{"formula": "Cs4LiFeBr8", "sg": "P4/mmm", "case": "neutral Br vacancy (next to 1 Li), 28 atoms per supercell", "xc": "WC", "remark": "doubtful: the moment doesn't fit the electron count, so bands are partly filled on this k-mesh", "total magnetization of the cell [Bohr magnetons]": 8.124, "largest local magnetic moment (spin contribution) [Bohr magnetons]": 3.511}
{"formula": "CoPd3", "sg": "Pm-3m", "case": "neutral Pd-on-Co antisite, 32-atom cell", "xc": "DFT (PBEsol)", "remark": "doubtful", "total magnetization of the cell [Bohr magnetons]": 22.59}
{"formula": "lithium carbonate", "sg": "C2/m", "xc": "DFT (PBEsol)", "atomic volume [Å3/atom]": 8.9, "experiment": "Li2CO3 (C2/c): volume 9.74 Å³/atom (diffraction)"}
{"formula": "SrAlGe", "sg": "P-6m2", "case": "(11-20) slab, t_film = 6.5 Å", "xc": "DFT (r2SCAN)", "electron work function [eV]": 3.62}
{"formula": "La3Mg", "sg": "Pm-3m", "xc": "DFT (PBE)", "calculated bandgap [eV]": 0.00}
{"formula": "TiNbGeSi3", "sg": "C222", "xc": "PET-MAD-S 1.6 (machine-learned potential)", "atomic volume [Å3/atom]": 14.6}
{"formula": "Si9C", "sg": "Imm2", "case": "(100) slab, t_film = 7.3 Å", "xc": "DFT (PBEsol)", "mean nearest-neighbour distance [Å]": 2.138, "height difference between the highest and lowest nuclei in the film [Å]": 6.511, "smallest interatomic separation [Å]": 1.810}
{"formula": "LaMn2Si2", "sg": "I4/mmm", "xc": "DFT (PBE)", "electronic density of states near the Fermi level (within about 0.2 eV) [states/eV per atom]": 0.615, "spin polarization P close to the Fermi level [%]": -13.17, "largest local magnetic moment (spin contribution) [Bohr magnetons]": 1.853, "experiment": "ordered moment 2.74 μB (for Mn, 4.2 K, neutron powder diffraction)"}
{"formula": "cadmium telluride", "case": "(110) slab, ca. 12 Å thick, outermost tellurium exchanged for sulfur", "xc": "PBEsol+D3(BJ)", "IP [eV]": 5.52}
{"formula": "MoSSe", "sg": "P-3m1", "case": "two-dimensional (2D) nanosheet, number of layers: 3", "xc": "MS2", "remark": "doubtful", "IP [eV]": 5.52}
{"formula": "WSi3C4", "sg": "P3m1", "case": "(11-20) surface, 6.2 Å film", "xc": "DFT (PBE)", "conduction band minimum below the vacuum level [eV]": 4.82}
{"formula": "6H-cadmium iodide", "sg": "P-3m1", "case": "two-dimensional (2D) nanosheet, number of layers: 3", "xc": "HSE06+D3(BJ)", "calculated bandgap [eV]": 3.18, "experiment": "bulk CdI2 (phase not stated): band gap 3.5 eV"}
{"formula": "gallium(II) sulfide", "sg": "R-3m", "case": "two-dimensional (2D) nanosheet, 1L", "xc": "r2SCAN+rVV10", "conduction band minimum below the vacuum level [eV]": 3.63}
{"formula": "ordered Rb0.5Na0.5LiO", "sg": "Pmn2_1", "case": "(100) slab, t_film = 5.2 Å", "xc": "DFT (PBEsol)", "calculated smallest direct gap [eV]": 1.445}
{"formula": "arsenic triselenide", "sg": "C2/m", "xc": "GLLB-SC", "calculated smallest direct gap [eV]": 1.055, "experiment": "As2Se3 (phase not stated): smallest direct gap 2.2 eV (single crystal, optical absorption and photoconduction)"}
{"formula": "ordered Ba0.5Ca0.5F2", "sg": "R-3m", "case": "(11-20) slab, t_film = 6.2 Å", "xc": "revPBE", "E_surf [J m⁻²]": 0.41}
{"formula": "ordered KSnAs0.5Sb0.5", "sg": "P3m1", "xc": "MACE-MPA-0+D3(BJ) (machine-learned potential)", "atomic volume [Å3/atom]": 31.8}
{"formula": "InGa2P3", "sg": "Imm2", "case": "(010) slab, t_film = 5.9 Å", "xc": "WC", "calculated bandgap [eV]": 0.18}
{"formula": "ordered In0.5Ga0.5S", "sg": "P6_3mc", "xc": "DFT (PBEsol)", "calculated smallest direct gap [eV]": 0.886}
{"formula": "BaSrBi4O8", "case": "sheet", "xc": "DFT (PBEsol)", "remark": "doubtful: it includes the strain energy of another functional's geometry", "formation energy per atom [eV atom⁻¹]": -1.68}
{"formula": "SnGe3Si3", "sg": "Imm2", "xc": "DFT (PBE)", "lattice parameter a [Å]": 4.065, "unit-cell parameter b [Å]": 4.069, "c-axis length [Å]": 40.30}
{"formula": "CuAu-ordered Al0.5Ga0.5N", "sg": "P-4m2", "case": "neutral native N interstitial, 32 atoms per supercell", "xc": "DFT (r2SCAN)", "remark": "doubtful", "calculated largest energy gap near the Fermi level [eV]": 1.471}
{"formula": "alpha-tin monoxide", "case": "two-dimensional (2D) nanosheet, number of layers: 4", "xc": "DFT-LDA", "remark": "doubtful: the gap is so narrow that the bands may be crossed or inverted", "calculated smallest direct gap [eV]": 1.620, "experiment": "bulk SnO (P4/nmm): smallest direct gap 2.5 eV"}
{"formula": "W2MoS8O", "sg": "Cmmm", "xc": "DFT (PBEsol)", "electronic density of states near the Fermi level (within about 0.4 eV) [states/eV per atom]": 0.539}
{"formula": "3R-molybdenum disulfide", "case": "two-dimensional (2D) nanosheet, number of layers: 4", "xc": "PBE+D3(BJ)", "cleavage energy [J m⁻²]": 0.55}
{"formula": "ordered Si0.5Sn0.5", "sg": "P3m1", "case": "Sb incorporated on the Sn sublattice (site 1 of 3), 1 of 12 replaced", "xc": "AM05", "remark": "doubtful", "electronic density of states near the Fermi level (within about 0.4 eV) [states/eV per atom]": 0.230}
{"formula": "Cu2ClBr", "sg": "Pmc21", "case": "(010) surface, 19.9 Å film", "xc": "DFT (r2SCAN)", "IP [eV]": 5.17}
{"formula": "LaSO", "sg": "Cmce", "case": "N incorporated on the S sublattice, 8.33% N doping", "xc": "DFT (PBEsol)", "largest local magnetic moment (spin contribution) [Bohr magnetons]": 0.302}
{"formula": "NiCu", "sg": "P-6m2", "case": "(11-20) slab, t_film = 7.4 Å", "xc": "DFT (r2SCAN)", "electronic density of states near the Fermi level (within about 0.2 eV) [states/eV per atom]": 0.737, "spin polarization P close to the Fermi level [%]": -46.63, "largest local magnetic moment (spin contribution) [Bohr magnetons]": 0.718}
{"formula": "silicon", "case": "(001) slab, hydrogen-terminated film, 12.2 Å thick", "xc": "DFT (PBE)", "conduction band minimum below the vacuum level [eV]": 3.88}
{"formula": "Ir2SbAsS2", "sg": "P2_1", "case": "(001) slab, t_film = 11.8 Å", "xc": "DFT (PBE)", "conduction band minimum below the vacuum level [eV]": 4.51}
{"formula": "CrAu4", "sg": "I4/m", "case": "(110) slab, t_film = 9.2 Å", "xc": "RPBE", "electron work function [eV]": 4.50}